Calculated properties

r2SCAN meta-GGA gives MoNb5 (Cmmm, no. 65) an atomic volume of 17.6 A^3/atom.
DFT (PBEsol) gives ZrSc2N3 (Immm, no. 71) (-1% [010] uniaxial strain) an atomic volume of 11.3 A^3/atom.
vdW-DF3-opt2 predicts that In2Al2SbAs3 (P-4m2) (-0.75% uniaxial strain along [001]) has an atomic volume of 27.3 A^3/atom.
DFT-LDA gives InScYN3 (P3m1, no. 156) (-3% (0001) biaxial strain) an atomic volume of 11.8 A^3/atom.
DFT (PBEsol) gives TaPO5 (P4/nmm) (at 20 GPa) an atomic volume of 10.7 A^3/atom. In the lab, TaPO5 (P21/c) at ambient pressure shows a volume of 14.08 Å³/atom (diffraction).
TM gives Sn4CuNi (P4/mmm, no. 123) an atomic volume of 20.5 A^3/atom.
r2SCAN meta-GGA gives PbSnSeTe (P21/m) an atomic volume of 30.9 A^3/atom.
HSE12 predicts that ordered Ge0.75Si0.25 (R3m, no. 160) (+1% (0001) biaxial strain) has an atomic volume of 22.3 A^3/atom.